Computed values

Crystal & Symmetry & Theory & Remark & Volume [Å³/atom] & expt. \\
\hline
K₃Cu₃Th₂S₇ & Cmcm, no. 63 & r²SCANh & - & 23.7 & K3Cu3Th2S7 (Pbcn): volume 23.32 Å³/atom (273 K, diffraction) \\
thortveitite-type Mn₂P₂O₇ & - & DFT-r2SCAN & - & 11.5 & volume 11.45 Å³/atom (diffraction) \\
Na2CdGe2Se6 & Cc & vdW-DF3-opt2 & - & 27.4 & volume 27.11 Å³/atom (296 K, diffraction) \\
BaLa₂In₂Se₇ & Pbam, no. 55 & r²SCAN+D4 & - & 27.7 & - \\
cubic Laves phase LuAl₂ & Fd3̄m, no. 227 & r²SCANh & - & 19.1 & - \\
chalcopyrite AgGaTe₂ & - & SCAN & - & 30.2 & volume 29.51 Å³/atom (diffraction) \\
Hg₂SO₄ & P2/c, no. 13 & PBE0 & - & 17.6 & volume 16.61 Å³/atom (diffraction) \\
HgCl₂ & Pnma, no. 62 & B3LYP & it relaxed far from the starting structure & 37.9 & volume 27.37 Å³/atom (diffraction) \\
brannerite-type MgV2O6 & C2/m & r²SCAN0 & - & 11.2 & volume 11.28 Å³/atom (diffraction) \\
PdPb2 & I4/mcm & DFT-PBE & - & 24.4 & volume 22.95 Å³/atom (diffraction) \\
cubic Rb₂TeI₆ & - & MS2 & - & 44.7 & - \\
delta′-LiAl₃ & - & r²SCAN0 & - & 16.0 & - \\
Ba₄B₁₁O₂₀F & Cmc2₁, no. 36 & PBE+D3 & - & 12.2 & volume 12.04 Å³/atom (296 K, diffraction) \\
Mg₂Cu & Fddd, no. 70 & rVV10 & - & 18.2 & volume 18.22 Å³/atom (diffraction) \\
Ba4Ru3O10 & Cmce & DFT-PBE & - & 15.1 & - \\
β-Ga₂Se₃ & - & rVV10 & - & 25.9 & volume 24.56 Å³/atom (diffraction) \\
CsCl-type ScCu & - & LAK & - & 17.7 & volume 17.26 Å³/atom (diffraction) \\
full-Heusler Ni₂TiSn & - & PBE0 & - & 13.9 & volume 14.11 Å³/atom (diffraction) \\
InAlP2 & I-42d & DFT-PBEsol & - & 22.7 & - \\
CoTa₂O₆ & P4₂/mnm, no. 136 & r²SCAN+D3 & - & 11.5 & volume 11.43 Å³/atom (diffraction) \\
B33 HfPt & Cmcm, no. 63 & HSEsol & - & 18.2 & HfPt (Pm-3m): volume 16.85 Å³/atom (diffraction) \\
CsCl-type YIr & - & optB86b-vdW & - & 19.8 & volume 19.65 Å³/atom (diffraction) \\
calcite-type GaBO3 & R-3c & DFT-PBEsol & - & 8.6 & volume 8.53 Å³/atom (100 K, diffraction) \\
Ba3InS4Cl & I4/mcm & PBE+D3 & - & 27.6 & volume 27.93 Å³/atom (296 K, diffraction) \\